* LuSiGeNbO8 (I-4m2): optB88-vdW electron effective mass 2.38 m_e
* PdSe2 (Pbca): TPSS (remark: doubtful: it includes the strain energy of another functional's geometry) ΔE relative to the pyrite structure -0.120 meV per atom
* Sr2Mn2O5 (P4/mmm), FM ordering: PBEsol cell volume per atom 12 Å3/atom; vs experiment: Sr2Mn2O5 (Pbam): volume 12.58 Å³/atom (diffraction)
* rock-salt ZnTe: AM05 density of states N(E) averaged over approximately E_F ± 0.2 eV 0.445 states/eV per atom, average v_F 6.362 10⁵ m/s, energy relative to the P63mc (form 1) phase 158.6 meV per atom
* RbCuO (I4/mmm): PBEsol+U electron effective mass 0.54 m_e
* Nb5P6 (P63/mcm): r²SCAN mass per unit volume 5.771 g cm⁻³, mean distance to the closest neighbouring atom 2.506 Å, lattice parameter along the a axis 6.081 Å, c 11.69 Å, average distance from the P site to its 6 nearest neighbors 2.602 Å
* WTiO4 (Cmmm), +1% isotropic strain within the (010) plane: r²SCAN N(E_F) 0.636 states/eV per atom
* YAgSTe (Pmm2), +2% isotropic strain within the (001) plane: r²SCAN (remark: doubtful) electron effective mass 0.41 m_e
* GeSi4C5 (R3m): PBEsol cell volume per atom 11 Å3/atom
* Zn5HgSe2Te4 (P3m1): PBE (remark: doubtful) G_Hill 18.16 GPa, Young's modulus (Voigt–Reuss–Hill average) 47.90 GPa, elastic tensor component C11 66.48 GPa, elastic tensor component C12 36.76 GPa, elastic tensor component C13 25.18 GPa, elastic tensor component C33 89.68 GPa
* HgZnSSe (R3m): vdW-DF-cx cell volume per atom 25 Å3/atom
* α-MoSi2 (I4/mmm): r²SCAN lowest zone-center optical phonon frequency (negative if imaginary) 279.2 cm⁻¹
* CaCo4O8 (R-3m), +2% uniaxial strain along [0001], other dimensions held: PBEsol magnetic moment 0.2 μ_B/atom
* CoNiGeSi (P4mm), -1.5% isotropic strain within the (100) plane: PBEsol c 4.707 Å, mass per unit volume 7.663 g cm⁻³, mean distance to the closest neighbouring atom 2.323 Å, minimum first-shell coordination distance d_min of Co 2.344 Å, largest Co–ligand distance in the first coordination shell 2.698 Å, strain along the (100) plane normal 2.511 %
* GeTe, sheet: HSE06 electron affinity 3.2 eV
* LiIn3As2Se2 (P-4m2): PET-OMAD-S (machine-learned potential) elastic tensor component C44 22.36 GPa, Poisson's ratio (Hill) 0.303, aggregate compressional wave velocity V_P 3.576 km/s, S-wave velocity of the polycrystalline material 1.901 km/s, θ_D from elastic constants 210.7 K